Computed values

Crystal; Space group; System; Theory; Remark; Result; experimental value
ordered MoSe₀.₅Te₀.₂₅S₁.₂₅; Cm; -; r2SCAN+rVV10; -; "VRH shear modulus G 27.84 GPa; Hill Young's modulus E_H 68.78 GPa; Hill-averaged Poisson ratio 0.235"; -
ScBiO4; Cmmm; -; PBEsol; -; ΔE_f -2.05 eV per atom; -
S₅TaTe₃W₃; P3m1; (0001)-plane biaxial strain: -1.5%; r2SCAN; -; average DOS within approximately ±0.4 eV of the Fermi level 0.214 states/eV per atom; -
Cu₂FePt₃; P4/mmm; -; r2SCAN; -; ΔE_f -0.23 eV per atom; -
Mo₂N₄VZr; P2/m; ordered, space group P2/m, 22% unlike pairs; r2SCAN; -; calculated bandgap energy 0.00 eV; -
NiSe2; C2/m; -; BLYP; -; average DOS within approximately ±0.2 eV of the Fermi level 0.548 states/eV per atom; -
Ru₁₀TaTi; Pmmm; -; LDA; doubtful: it includes the strain energy of another functional's geometry; ΔE_f -0.08 eV per atom; -
CuFSe₂; C222₁; -; PBEsol; -; average volume per atom 17.5 Å3/atom; -
F₅NiRb₂; P4/mmm; collinear AFM, moments changing sign from one (001) plane to the next; HSE06; -; maximum spin magnetic moment on a single atom 0.873 μ_B; -
InN₃W; Pmc2₁; (001) plane strained biaxially by +3%, remaining dimensions unchanged; LDA; -; calculated bandgap energy 0.91 eV; -
AlPt₆Y₂; C2/m; -; PET-OMat-S (machine-learned potential); without LO-TO splitting; highest Γ-point phonon frequency 419 1/cm; -
Te₃Y₈; R3̄m; -; SevenNet-0 (machine-learned potential); -; "VRH shear modulus G 16.44 GPa; Hill Young's modulus E_H 44.36 GPa; elastic stiffness coefficient c11 68.75 GPa; elastic stiffness coefficient c12 40.08 GPa; elastic stiffness coefficient c13 34.31 GPa; elastic stiffness coefficient c33 86.27 GPa"; -
sulfur; P4₂/mnm; external pressure of 4 GPa; HSE06+D3(BJ); -; average volume per atom 18.5 Å3/atom; S (Fddd) at ambient pressure: volume = 25.78 Å³/atom (diffraction)
NOZr₄; I4₁md; -2% axial strain in the [001] direction; PBEsol; -; "E_strained − E_unstrained 6.223 meV/atom; uniaxial tensile stress (negative in compression) -6.288 GPa"; -
MnZn₁₂; Im3̄; -; PBEsol; -; average volume per atom 14.3 Å3/atom; -
Ca₂MgS₇Si₂; P4̄2₁m; -; r2SCAN; -; "orientationally averaged effective hole mass (harmonic average) 2.912 m₀; median optical transition energy 7.158 eV"; -
CoLa₂O₁₂PbSrTe₂; R3; -; r2SCAN; -; average volume per atom 13.2 Å3/atom; -
bismuth-I; -; (101̄0)-plane biaxial strain: -2%; WC; doubtful: this method may have relaxed the cell to another structure than the given one; average volume per atom 34.6 Å3/atom; unstrained Bi (R-3m): volume = 35.38 Å³/atom (diffraction)
CdLa₃O₄; R3̄m; in the Cm3CdO4 lattice; PBEsol+SOC; -; average DOS within approximately ±0.4 eV of the Fermi level 0.321 states/eV per atom; -
rock-salt InP; Fm-3m; -; PBEsol; without LO-TO splitting; highest Γ-point phonon frequency 171 1/cm; InP (zinc blende, F-43m): highest zone-centre phonon = 305 cm⁻¹ (single crystal, 300 K, Raman scattering)
YZr4O10; I4/m; -; PET-OMat-S (machine-learned potential); -; average volume per atom 11.6 Å3/atom; -
GePtSi; I4̄; -; r2SCAN; -; "volumetric mass density 9.617 g/cc; average nearest-neighbour interatomic distance 2.506 angstrom; unit-cell edge length a 5.828 angstrom; lattice parameter c 12.03 angstrom"; -
Ag₃W; Pm3̄m; -; r2SCAN; -; average volume per atom 17.0 Å3/atom; -
ordered K₀.₅Rb₀.₅SeO₄F; P1; (010)-plane biaxial strain: -1%; r2SCAN; -; "maximum first-shell bond length around rubidium 3.112 angstrom; out-of-plane strain normal to (010) 0.892 %"; -
C₁₂H₁₂Br₂Cl₂AgN₂; P1̄; -; r2SCAN+D4; doubtful: it includes the strain energy of another functional's geometry; ΔE_f -0.14 eV per atom; -
AlBPSb; Pm; -3% biaxial strain in the (001) plane, other dimensions held; r2SCAN; doubtful: the k-mesh, or the interpolation on it, may be too coarse; average DOS within approximately ±0.2 eV of the Fermi level 0.139 states/eV per atom; -
V4C2SnPb; P-6m2; -; HSE06; -; "elastic stiffness coefficient c44 76.66 GPa; Hill-averaged Poisson ratio 0.280; polycrystalline longitudinal sound velocity 5.305 km s⁻¹; transverse sound velocity v_t of the polycrystalline aggregate 2.933 km s⁻¹; elastic-constant Debye temperature T_D 406.7 K"; -
BGaN₂; R3m; -; QSGW; -; calculated minimum direct energy gap 5.685 eV; -
MgCl2; -; sheet, +1% biaxial strain in its plane; HSE12s; -; electron affinity (EA) 1.83 eV; -
C₈O₄Se₂; Pnnm; -; LDA; -; calculated bandgap energy 1.13 eV; -
AuBa₂BrO₂; R3̄m; -; SevenNet-0 (machine-learned potential); -; compression modulus 44 GPa; -
ordered Cd₂SnS₀.₅Te₂.₅; P3m1; -; r2SCAN; -; ΔE_f -0.39 eV per atom; -